Task: estimate the DFT (LDA) result for V5WRu4 (P4/mmm).
Answer: theoretical energy gap 0.00 eV

Q: What does TPSS give for IrIn4 (Im-3m)?
A: The theoretical energy gap is 0.00 eV.

Task: estimate the rev-vdW-DF2 result for Tl2Bi2Se5 (P-3m1).
Answer: V/N 28.2 Å³/atom

Q: What does DFT-PBEsol give for K2Na3Br5 (C2/m)?
A: The E_f is -1.72 eV per atom.

Q: What does B1WC give for NiTa2Cl12 (P-1)?
A: The net magnetic moment μ is 0.13 μ_B/atom.

Q: What does PBE+U give for Li2EuSmSi3 (Cmcm)?
A: The E_f is -0.51 eV per atom.

Task: estimate the PET-OMat-S (machine-learned potential) result for Hf8FeCoZn2 (I4/mmm).
Answer: Voigt–Reuss–Hill shear modulus 49.22 GPa, VRH-averaged elastic modulus E 129.2 GPa, c11 168.7 GPa, c12 96.42 GPa, c13 89.28 GPa and c33 149.8 GPa

Q: What does MACE-MPA-0 (machine-learned potential) give for Co2NiAl5 (R-3m) (at 4.5 GPa)?
A: The V/N is 13.5 Å³/atom.

Task: estimate the OFR2 result for V2CoNi2Si4 (P3m1).
Answer: V/N 13.3 Å³/atom

Task: estimate the HSE06+D3 result for C4H8N3O4P (P1) (at 1.5 GPa).
Answer: longest P bond length in the first coordination shell 1.563 Å and (V − V0)/V0 -7.508 %

Task: estimate the DFT-HSE06 result for Hg2MgTe3 (P-3m1).
Answer: theoretical energy gap 0.00 eV

Task: estimate the HSE06+BSE result for CClF3 (Cmc21) (at 3 GPa).
Answer: EB of the lowest-lying direct exciton 3.744 eV, lowest bright exciton energy 7.183 eV and index of refraction n at a wavelength of 589 nm accounting for electron-hole attraction 1.578

Task: estimate the OFR2 result for Y2Pd5PtSi (Cm) (remark: doubtful: it includes the strain energy of another functional's geometry).
Answer: E_f -0.93 eV per atom

Q: What does DFT-HSE06 give for CdZn3O4 (P-4m2) (biaxial ε∥ = -0.75%, (001) plane)?
A: The theoretical Eg^dir is 1.799 eV, the median optical excitation energy is 9.309 eV, the strain energy per atom is 0.455 meV atom⁻¹ and the mean in-plane normal stress in the tension-positive convention is -0.688 GPa.
Experimentally, CdZn3O4 (alloy, P63mc) has a band gap of 2.46 eV (film, near-band-edge luminescence).

Task: estimate the DFT-HSE06 result for zircon-type ScVO4 (I41/amd) (+1% biaxial strain in the (001) plane).
Answer: ε⊥ (normal to the (001) plane) -0.666 %

Q: What does DFT-r2SCAN give for HfZr2Rh3 (Immm)?
A: The longest Hf bond length in the first coordination shell is 2.725 Å.

Q: What does DFT-r2SCAN give for CuCoSb2O7 (C2) (at 8 GPa)?
A: The V/N is 11.3 Å³/atom.

Q: What does HSE06+D3 give for C20H16Br2 (P-1) (at 4.5 GPa)?
A: The theoretical Eg^dir is 4.090 eV.

Task: estimate the MACE-MPA-0+D3(BJ) (machine-learned potential) result for C24H18NPS (P-1).
Answer: V/N 10.7 Å³/atom
When it is measured, the volume is 10.67 Å³/atom (293 K, diffraction).

Task: estimate the DFT-HSE06 result for Mo2O2ICl7 (P1) (at 1 GPa).
Answer: theoretical Eg^dir 1.207 eV and hole effective mass mh* harmonically averaged over directions 2.366 m0

Q: What does rVV10 give for C5H3IN2O2 (P1) (at 4 GPa)?
A: The theoretical Eg^dir is 1.019 eV.

Q: What does HSEsol give for AuScTe2 (I-42d)?
A: The theoretical energy gap is 1.70 eV.

Task: estimate the DFT-r2SCAN result for HfNi2Al5 (I4/mmm).
Answer: length of lattice vector a 3.978 Å, c-axis lattice parameter 14.41 Å, ρ_calc 6.274 g/cm3, mean NN distance 2.501 Å, minimum first-shell coordination distance d_min of Ni 2.397 Å and longest Ni bond length in the first coordination shell 2.827 Å

Q: What does DFT-HSE06 give for Pd3S (Cmcm) (+3% uniaxial strain along [100], other dimensions held)?
A: The DOS near EF (about ±0.2 eV) is 0.204 states/eV per atom, the strain energy per atom is 8.659 meV atom⁻¹ and the σ (uniaxial, tension positive) is 5.693 GPa.